Computed values

At the PBE+D3 level, Na4PNBr2 in P3m1, No. 156 shows an electronic density of states near the Fermi level (within about 0.2 eV) of 0.185 states/eV per atom.
At the PBE level, lanthanum yttrium oxide in P3m1, No. 156 (under uniaxial strain of +2.4% in the [1-100] direction, other dimensions fixed) shows an E(ε) − E(0) of 5.079 meV atom⁻¹ and a uniaxial stress σ (positive in tension) of 4.658 GPa.
According to LDA, mercurous chloride in Pm-3m, No. 221 has an electronic density of states near the Fermi level (within about 0.2 eV) of 0.801 states/eV per atom and a mean Fermi velocity ⟨vF⟩ of 4.227 10⁵ m/s.
At the PBEsol level, TaNb3N4 in Pmm2 (+4.5% biaxial strain in the (001) plane, other dimensions held) (remark: without LO-TO splitting) shows an ω_max(Γ) of 539 1/cm.
According to PBEsol, FeSrSiO2 in P4/mmm, No. 123 has a volume of 14.3 Å³/atom.
According to r2SCAN+rVV10, NiAs-type MoN in P63/mmc (at 10 GPa) has a volume of 9.7 Å³/atom. In the lab, MoN (P63mc) at ambient pressure shows a volume of 10.01 Å³/atom (diffraction).
At the revPBE level, Fe4NbSc in P-6m2, No. 187 (pressure: 7.5 GPa) shows a total magnetic moment per atom of 0.89 Bohr magnetons per atom. In the lab, Sc0.5Nb0.5Fe2 (alloy, P63/mmc) at ambient pressure shows a saturation moment per atom of 0.1433 μB (4 K, magnetometry).
At the LDA level, NbCr3Ta2C6 in Pmmm, No. 47 (+1.5% [010] uniaxial strain) shows a total magnetic moment per atom of 0.39 Bohr magnetons per atom.